Simulation summary

Q: What does DFT-PBEsol give for ZnLiSO4F (space group C2/c)?
A: The hole mass (harmonic mean over directions) is 1.986 m_e.

Task: estimate the hybrid DFT (HSE06) result for C54 TiSi2 (space group Fddd) (-1.2% uniaxial strain along [001]).
Answer: computed band gap 0.00 eV
When unstrained TiSi2 (Fddd) is measured, the band gap is 0 eV (a metal, no gap).